At the HSE06 level, orthorhombic Cs2Se2 (#55) shows a calculated minimum direct energy gap of 2.35 eV.

At the PBE level, orthorhombic FeCo2B (#62) shows a heat of formation of -0.22 eV atom⁻¹.

According to r2SCAN+U, FeO (P42/m) has a ρ_calc of 3.56 g/cm³ and a decomposition energy (negative if stable) of 154 meV per atom. Experimentally, FeO (wüstite, NaCl type, Fm-3m) has a density of 5.7 g/cm³ (iron-deficient Fe1-xO).

At the r2SCAN level, monoclinic K2Cr4O13 (#5) shows a heat of formation of -1.85 eV atom⁻¹.

At the r2SCAN+U level, RbFeReO5 (C2/m) shows a ρ_calc of 6.02 g/cm³ and a decomposition energy (negative if stable) of 171 meV per atom.

According to a learned potential, harmonic, on a structure that the potential relaxed and DFT didn't, orthorhombic SrNi3O6 (#63) (element: Ni) has a lowest Γ-point optical phonon frequency from a machine-learned potential (negative if imaginary) of 50 1/cm, a maximum phonon frequency at Γ from a machine-learned interatomic potential (no NAC) of 672 1/cm, a minimum phonon frequency over cell-doubling q-points with a machine-learned interatomic potential (negative values denote imaginary frequencies) of 33 1/cm, a most negative phonon frequency (MLIP, 0 if no imaginary modes) of 0 1/cm, a highest phonon wavenumber calculated with a machine-learning force field of 672 1/cm and a ⟨ωph⟩ (ML potential) of 401 1/cm.

At the r2SCAN level, monoclinic Sr2MnRhO6 (#14) shows a ρ_calc of 6.17 g/cm³, a decomposition energy (negative if stable) of 46 meV per atom, a cohesive energy (E_coh) of 5.13 eV atom⁻¹ and a D(EF) of 0.32 per eV per atom.

According to HSE06, orthorhombic KMnFeF6 (#47) has a Heyd–Scuseria–Ernzerhof (HSE06) energy gap Eg of 2.07 eV.

At the PBE level, tetragonal KCoF3 (#123) shows a total magnetic moment per atom of 0.00 μ_B/atom.

At the r2SCAN+rVV10 level, Co2TaWTe2 (R3m) (remark: the magnetic order is undecided) shows a largest atomic magnetic moment of 0.51 Bohr magnetons, a magnetization of 0.09 T, an unsigned degree of spin polarisation at EF of 97 % and an energy advantage of parallel spin alignment over the best alternative arrangement of 0.0 meV per magnetic atom.

According to r2SCAN+rVV10, tetragonal BaMgSn (#129) has a ρ_calc of 4.74 g/cm³, a cohesive energy (E_coh) of 3.22 eV atom⁻¹ and a D(EF) of 0.09 per eV per atom.

At the PBE level, rhombohedral Cu3TiS3I (#160) shows a ρ_calc of 4.21 g/cm³, a decomposition energy (negative if stable) of -13 meV per atom and a cohesive energy (E_coh) of 3.95 eV atom⁻¹.

At the r2SCAN level, orthorhombic Y2Pt3Al2 (#55) shows a ρ_calc of 10.39 g/cm³, a decomposition energy (negative if stable) of 65 meV per atom, a cohesive energy (E_coh) of 5.84 eV atom⁻¹ and a D(EF) of 0.66 per eV per atom.

At the r2SCAN level, ScPtSn (P-62c) shows an energy required to release solid Sc of 2.02 eV atom⁻¹.

At the r2SCAN level, monoclinic Ra2BiPaO6 (#12) shows a V/N of 18.0 A^3/atom.

According to r2SCAN+rVV10, monoclinic Mg(OH)2·3H2O (#9) has a total magnetic moment per atom of 0.00 μ_B/atom.

According to r2SCAN+rVV10, Ba5H2Se3F10 (P1) has a V/N of 18.3 A^3/atom.

At the HSE06 level, monoclinic AgAuS (#15) shows a calculated bandgap energy of 0.98 eV.

At the r2SCAN+rVV10 level, trigonal Zr2FeP2 (#164) shows a largest atomic magnetic moment of 1.41 Bohr magnetons, a magnetization of 0.00 T, an unsigned degree of spin polarisation at EF of 0.0 % and an energy advantage of parallel spin alignment over the best alternative arrangement of -126 meV per magnetic atom.

According to rev-vdW-DF2, trigonal SnH4 (#164) has a heat of formation of 0.11 eV atom⁻¹.

At the r2SCAN level, tetragonal YCrFeSi2 (#119) shows a largest atomic magnetic moment of 2.14 Bohr magnetons, a magnetization of 0.00 T, an unsigned degree of spin polarisation at EF of 0.0 % and an energy advantage of parallel spin alignment over the best alternative arrangement of -37 meV per magnetic atom.

At the PBE0 level, monoclinic CaCoF4 (#13) shows a PBE0 band gap of 6.36 eV.

At the PBE level, rhombohedral Al3CrO6 (#148) shows a largest atomic magnetic moment of 2.28 Bohr magnetons, a magnetization of 0.00 T and an energy advantage of parallel spin alignment over the best alternative arrangement of -172 meV per magnetic atom.

According to PBE, hexagonal Be3Al2C3 (#194) has a heat of formation of -0.08 eV atom⁻¹.

At the r2SCAN+U level, Li2MgCr2O5 (C2) shows a largest atomic magnetic moment of 2.43 Bohr magnetons, a magnetization of 0.00 T and an energy advantage of parallel spin alignment over the best alternative arrangement of -39.6 meV per magnetic atom.

At the r2SCAN+rVV10 level, tetragonal Na2Fe2OS2 (#139) shows a ρ_calc of 3.55 g/cm³, a decomposition energy (negative if stable) of 73 meV per atom and a cohesive energy (E_coh) of 4.12 eV atom⁻¹.

According to r2SCAN+rVV10, triclinic Ba3Sn2O6(OH)2 (#1) has a total magnetic moment per atom of 0.00 μ_B/atom.

According to r2SCAN, hexagonal TiIrP (#189) has a calculated bandgap energy of 0.00 eV.

According to r2SCAN, tetragonal MnPtO4 (#109) has a ρ_calc of 8.66 g/cm³ and a cohesive energy (E_coh) of 4.68 eV atom⁻¹.

At the PBEsol level, rhombohedral InCrO3 (#161) shows a largest atomic magnetic moment of 2.32 Bohr magnetons, a magnetization of 0.00 T and an energy advantage of parallel spin alignment over the best alternative arrangement of -5 meV per magnetic atom. Experiment gives InCrO3 (Pnma) an ordered moment of 2.5 μB (for Cr, at 1.5 K, by neutron diffraction, on a polycrystal).

According to r2SCAN+U, tetragonal FeCr2O4 has a ρ_calc of 5.02 g/cm³ and a decomposition energy (negative if stable) of -50 meV per atom. In experiments on FeCr2O4 (cubic, Fd-3m), the density is 5 g/cm³ (298 K).

At the r2SCAN level, orthorhombic YBeScO4 (#62) shows a heat of formation of -3.59 eV atom⁻¹.